First-principles data

Crystal & Symmetry & Case & experiment & Theory & Volume [Å³/atom] \\
\hline
trigonal ZrVSnS$_{6}$ & P3m1, #156 & - & - & rev-vdW-DF2 & 20.9 \\
Ta3Sn & Pm-3n & - & volume = 18.36 Å³/atom (diffraction) & r2SCAN meta-GGA & 18.5 \\
La6As2SbBi3 & C2/m & +2% biaxial strain in the (010) plane & - & PET-MAD-S 1.6 (machine-learned potential) & 34.8 \\
monoclinic Zr$_{3}$Ni$_{2}$Si$_{3}$Ge & Cm, #8 & - & - & r2SCAN meta-GGA & 15.6 \\
orthorhombic AgCNSe & Pnnm, #58 & -2.4% (010) biaxial strain & - & GGA-PBEsol & 21.0 \\
hexagonal Zn$_{3}$PdGa$_{2}$Al$_{3}$ & P$\bar{6}$2m, #189 & - & - & r2SCAN-L & 15.9 \\
monoclinic lithium orthovanadate (Li$_{3}$VO$_{4}$) & P2/c, #13 & under uniaxial strain of -1% in the [010] direction & unstrained Li3VO4 (Pmn21): volume = 10.65 Å³/atom (diffraction) & r2SCAN meta-GGA & 8.3 \\
monoclinic CaIn$_{2}$SiO$_{6}$ & Cc, #9 & pressure: 6 GPa & - & PET-OMat-S (machine-learned potential) & 12.7 \\
trigonal Nb$_{2}$MoO$_{6}$ & P$\bar{3}$1m, #162 & ordering with P$\bar{3}$1m symmetry, 67% of pairs unlike & - & r2SCAN meta-GGA & 11.3 \\
orthorhombic Sr$_{4}$O$_{2}$TeSe & Amm2, #38 & - & - & GGA-PBEsol & 26.3 \\
tetragonal WCu$_{3}$ & P4/mmm, #123 & - & - & BEEF-vdW & 13.3 \\
orthorhombic La$_{2}$CoCuSi$_{4}$ & Amm2, #38 & - & - & GGA-PBEsol & 17.8 \\
tetragonal La$_{3}$HfN$_{2}$ & I4/mmm, #139 & - & - & PET-OMat-S (machine-learned potential) & 22.3 \\
cubic cesium thallium trichloride (CsTlCl$_{3}$) & Pm$\bar{3}$m, #221 & - & - & r2SCAN meta-GGA & 33.5 \\
Sn3S5Te & P31m & - & - & PET-MAD-S 1.6+D3(BJ) (machine-learned potential) & 25.0 \\
LaAu4Ag & F-43m & - & - & PET-OMat-S (machine-learned potential) & 20.8 \\